MgScGaO4 [R3m]
functional: optB86b-vdW
volume: 11 Å^3/atom

PdReS4 [P2/m], on the lattice of PtReS4
functional: DFT (LDA)
density of states within about 0.2 eV of the Fermi energy: 0.564 states/eV per atom

In2SbAs [P-4m2], at 2 GPa
functional: DFT (PBE)
relative change in volume ΔV/V0: -4.215 %

ordered Si0.125Ge0.875 [Cm]
functional: GFN1-xTB (tight binding)
density of states within about 0.2 eV of the Fermi energy: 0.040 states/eV per atom

Li4Cu2GeSb [P-4m2], +2.4% biaxial strain in the (100) plane
functional: DFT (PBE)
volume: 15 Å^3/atom

ordered SbOCl0.5Br0.5, two-dimensional crystal, +4.8% uniaxial strain in its plane, at right angles to a shortest lattice vector
functional: HSE06@PBE
ionisation energy: 7.2 eV

SnC11 [P-6m2]
functional: DFT (LDA)
remark: doubtful: it includes the strain energy of another functional's geometry
heat of formation: 1.9 eV per atom

Mg16NiAl12 [R3m]
functional: DFT (PBE)
magnetization M: 0.0 Bohr magnetons per atom

B2 MnZn [Pm-3m], +1.6% biaxial strain in the (001) plane
functional: optB88-vdW
computed band gap Eg: 0.0 eV

h-ScN [P63/mmc]
functional: DFT (r2SCAN)
volume: 14 Å^3/atom
experiment: ScN (Fm-3m): volume = 11.39 Å³/atom (diffraction)

PbVSe3 [Pm-3m]
functional: r2SCAN+rVV10
remark: not the ground state
density of states within about 0.2 eV of the Fermi energy: 0.799 states/eV per atom
spin polarization near EF: 71.47 %

Co2Cr3MnO8 [R-3m]
functional: DFT (r2SCAN)
maximum atom-resolved spin moment: 3.900 μB

NbMoTe4 [P21/m]
functional: rVV10
heat of formation: -0.3 eV per atom

YScO3 [P3m1]
functional: DFT (PBEsol)
volume: 12 Å^3/atom

ScCuCr2S4 [P4/mmm], at 5 GPa
functional: DFT (PBE)
magnetization M: 0.0 Bohr magnetons per atom

LiCa2Mg [Fm-3m], -0.5% biaxial strain in the (001) plane
functional: DFT (PBE)
volume: 31 Å^3/atom

TaSnSe4 [P-3m1], -1.5% biaxial strain in the (0001) plane
functional: DFT (PBEsol)
density of states within about 0.2 eV of the Fermi energy: 0.320 states/eV per atom

L12-ordered PtFe3
functional: DFT (r2SCAN)
magnetization M: 2.3 Bohr magnetons per atom
experiment: saturation moment per atom = 2.2 μB (Cu3Au (L1_2) type, ordered, extrapolated to 0 K, magnetization)

Fe2MnPd2Ni3 [Pmm2]
functional: DFT (PBE)
remark: not the ground state
ρ: 9.017 g/cc
average nearest-neighbor distance ⟨dNN⟩: 2.533 Å
cell parameter a: 3.660 Å
unit-cell edge length b: 3.734 Å
c lattice constant: 7.484 Å
Mn-site bond length averaged over the 12 nearest neighbours: 2.690 Å

AgAlTe2 [I-42d], +1.5% biaxial strain in the (001) plane
functional: HSE06@PBE
computed direct band gap: 1.802 eV
experiment: unstrained AgAlTe2 (I-42d): band gap = 2.27 eV

Ge5SiN8 [Pm], -2.4% biaxial strain in the (001) plane
functional: DFT (r2SCAN)
computed band gap Eg: 3.2 eV

Ge3SiO8 [C2/m], -0.8% uniaxial strain along [100]
functional: PBEsol+D3
volume: 9 Å^3/atom

Sb2Te3, two-dimensional crystal
functional: DFT (r2SCAN)
ionisation energy: 4.9 eV

In2GaAlS5O [Cm], -1.2% uniaxial strain along [010]
functional: DFT (r2SCAN)
cell parameter a: 15.55 Å
unit-cell edge length b: 3.541 Å
c lattice constant: 7.186 Å
ρ: 4.356 g/cc
average nearest-neighbor distance ⟨dNN⟩: 2.268 Å
smallest first-neighbour distance of sulfur: 2.248 Å

Rh [Fm-3m]
functional: DFT (PBE)
bulk modulus K: 259 GPa
experiment: bulk modulus = 270.4 GPa (measurement temperature between 1 and 300 K)

Nb3AsP2 [C2], +0.8% biaxial strain in the (001) plane
functional: DFT (r2SCAN)
strain energy: 2.544 meV atom⁻¹
average in-plane stress (tensile positive): 3.232 GPa

hexagonal close-packed Ti
functional: DFT (PBEsol)
in-plane ρ0 × λ (⊥ c): 12.35 10⁻¹⁶ Ω m²
(ρλ)_c: 9.878 10⁻¹⁶ Ω m²

ordered Ti0.4Zr0.6O2 [R-3m], at 2 GPa
functional: DFT (PBEsol)
volume: 10 Å^3/atom

Ba2CuSe3 [P-6]
functional: SevenNet-0 (machine-learned potential)
volume: 40 Å^3/atom

ordered MgS0.5Te0.5 [R3m]
functional: PET-OMAD-S (machine-learned potential)
elastic stiffness coefficient c44: 10.15 GPa
isotropic Poisson ratio (VRH): 0.358
polycrystalline longitudinal sound velocity: 4.369 km/s
speed of sound (shear waves, polycrystal): 2.056 km/s
Debye temperature from elastic constants: 228.2 K

Cs2AgNi3F12 [R-3m]
functional: PBE+U
cell parameter a: 7.330 Å
c lattice constant: 18.72 Å

HfSiO4 [Cmmm], +2.4% biaxial strain in the (100) plane
functional: DFT (PBE)
remark: without LO-TO splitting
ω_max(Γ): 802 cm⁻¹
experiment: unstrained HfSiO4 (I41/amd): highest zone-centre phonon = 1022 cm⁻¹ (powder, Raman spectroscopy)